Computed values

Task: estimate the GGA-PBEsol result for FeMnNi2 (Pmmm, No. 47).
Answer: V/N 10.8 Å³ per atom

Q: What does GGA-PBE give for AgTaO3 (silver tantalate) (Cmcm, No. 63)?
A: The computed lowest direct bandgap is 1.878 eV.

Q: What does HSE06 hybrid DFT give for CrMoN2 (P4/mmm, No. 123) (remark: doubtful)?
A: The magnetic moment is 0.23 μB/atom.

Task: estimate the MACE-MPA-0 (machine-learned potential) result for BaO6PbRu2 (Imm2, No. 44) (remark: without LO-TO splitting).
Answer: maximum zone-center phonon frequency (no LO-TO splitting) 539 cm-1

Task: estimate the MACE-MPA-0 (machine-learned potential) result for AuBS2 (I-42d).
Answer: V/N 16.3 Å³ per atom

Q: What does MACE-MPA-0 (machine-learned potential) give for Al2BaO6Pb (R32, No. 155)?
A: The lowest zone-centre optic mode frequency (negative when imaginary) is -134.8 cm-1.

Q: What does PET-MAD-S 1.6 (machine-learned potential) give for wurtzite InAs (P63mc) (+1.5% shear strain between [1-100] and [11-20])?
A: The lowest zone-centre optic mode frequency (negative when imaginary) is 48.22 cm-1.

Q: What does DFT-LDA give for V2N (divanadium nitride) (P42/mnm, No. 136)?
A: The density of states N(E) averaged over approximately EF ± 0.2 eV is 0.838 states/eV per atom.

Measurements on CoCl2 (R-3m) find an ordered moment of 3.1 μB (rhombohedral, for Co, neutron diffraction).
Q: What does rVV10 give for CdCl2-type cobalt chloride?
A: The C44 is 6.29 GPa, the maximum local spin moment is 2.505 μ_B and the Poisson's ratio from the Hill-averaged bulk and shear moduli is 0.315.

In the lab, Sn3N4 (Fd-3m) shows a bulk modulus of 158 GPa (powder, high-pressure X-ray diffraction in argon).
Q: What does PET-MAD-S 1.6 (machine-learned potential) give for β-tin nitride?
A: The bulk modulus B0 is 116 GPa.

Task: estimate the vdW-DF-C09 result for BiCa2O6Ta (Pmm2, No. 25).
Answer: mh* (harmonic average over directions) 1.150 m_0

Q: What does GGA-PBE give for rock-salt SnTe (Fm-3m) (+2.25% biaxial strain in the (0001) plane, other dimensions held)?
A: The lowest zone-centre optic mode frequency (negative when imaginary) is 12.27 cm-1.

Q: What does GFN1-xTB (tight binding) give for S4WZr (Pc, No. 7)?
A: The V/N is 19.3 Å³ per atom.

Q: What does GGA-PBEsol give for SrSnO3 (Imma) (-4.5% biaxial strain in the (001) plane, other dimensions held)?
A: The average distance from each atom to its closest neighbor is 2.084 Å, the shortest bond length from Sr to its first coordination sphere is 2.401 Å and the maximum distance from Sr to its first-shell neighbors is 2.513 Å.

Task: estimate the r2SCAN meta-GGA result for a free-standing 2D crystal of MoS4Ta (lattice fixed to that of TaMoSe4).
Answer: vacuum work function 6.20 eV

Q: What does DFT-LDA give for KAgCl2 (P-3m1)?
A: The mh* (harmonic average over directions) is 1.228 m_0.

Task: estimate the PBE+D3(BJ) result for O2SnZn (P21/m, No. 11).
Answer: V/N 15.1 Å³ per atom

In experiments on InLi (Fd-3m), the volume is 19.53 Å³/atom (diffraction).
Task: estimate the MACE-MPA-0 (machine-learned potential) result for InLi (Fd-3m, No. 227).
Answer: V/N 20.3 Å³ per atom

Task: estimate the MACE-MPA-0 (machine-learned potential) result for D022 titanium trialuminide (I4/mmm, No. 139) ((001) in-plane biaxial strain of +1.5%).
Answer: energy difference ΔE with respect to the unstrained lattice 5.812 meV atom⁻¹ and half-trace of the in-plane stress tensor (compression negative) 3.835 GPa

Q: What does MACE-MPA-0 (machine-learned potential) give for Al4Co3Cu2Ti3 (C222, No. 21)?
A: The formation enthalpy is -0.18 eV/atom.

Q: What does GGA-PBEsol give for La2O5SeTi2 (P4/mmm, No. 123)?
A: The density of states N(E) averaged over approximately EF ± 0.2 eV is 0.365 states/eV per atom.

Q: What does GGA-PBEsol give for Cu2FP (R-3m, No. 166)?
A: The density of states N(E) averaged over approximately EF ± 0.2 eV is 0.320 states/eV per atom and the average band velocity magnitude at EF is 5.863 10⁵ m/s.

Task: estimate the MACE-MPA-0 (machine-learned potential) result for NbP (I41md) (-3% biaxial strain in the (001) plane).
Answer: V/N 15.1 Å³ per atom

Task: estimate the r2SCAN+D3(BJ) result for a free-standing 2D crystal of AgI (silver iodide).
Answer: E_vac − E_CBM 3.29 eV